First-principles data

intermetallic RhCo3 [No. 44]
functional: LDA
orbital moment of the most magnetic element: 0.069 μB

TaSn4S6Se4 [No. 156]
functional: rVV10
remark: without LO-TO splitting
top optical phonon: 328 cm-1

CdZn3Te4 [I-42m]
functional: LDA
volume: 28 Å³/atom

TiAgPtAl [I-4m2], on the lattice of TiCoPtAl
functional: r²SCAN
mean distance to the nearest neighbour: 2.635 Å
mean distance from the Ag site to its 12 nearest neighbours: 2.683 Å

intermetallic Ni5CuGa4 [No. 123]
functional: N12
volume: 12 Å³/atom

intermetallic Cr3Fe [No. 63], (001) biaxial strain, ε∥ = -2.4%, ε⊥ = 0
functional: PBEsol+DMFT
largest lasting moment of a d shell in the paramagnet: 1.051 μB
largest instantaneous moment of a d shell: 1.996 μB
mass enhancement of the quasiparticles: 2.034

vanadium oxide (VO2) [No. 205]
functional: r²SCAN
volume: 9 Å³/atom
expt.: VO2 (P21/c): volume 9.79 Å³/atom (diffraction)

calcium titanium lead oxide (CaTiPb2O6) [No. 99], (001) in-plane biaxial strain of +1.5%
functional: GGA-PBEsol
hole mass (harmonic mean over directions): 0.760 m_e
energy relative to the unstrained cell: 1.925 meV/atom
mean in-plane stress, positive in tension: 1.387 GPa

intermetallic Co5Cu [No. 10]
functional: MEAM (force field)
bulk modulus: 196 GPa

cadmium zinc sulfide (CdZn6S7) [No. 160]
functional: PET-OMat-S+D3(BJ) (machine-learned potential)
elastic constant C44: 25.01 GPa
Poisson's ratio (Hill average): 0.318
longitudinal speed of sound in a polycrystal: 5.126 km/s
transverse speed of sound in a polycrystal: 2.647 km/s
elastic Debye temperature: 323.9 K

AuZn2 [Immm]
functional: optB88-vdW
remark: doubtful: it relaxed to a cell whose proportions differ from the given one's by over 8%
bulk modulus: 123 GPa

copper niobium oxide (CuNbO3) [No. 14], (001) in-plane biaxial strain of -2%
functional: GGA-PBEsol
onset of strong absorption (10 per μm): 1.569 eV
reflectance at 589 nm: 35.56 %
refractive index at 589 nm: 3.295
extinction coefficient at 589 nm: 1.416
refractive index at 193 nm: 2.111
extinction coefficient at 193 nm: 1.497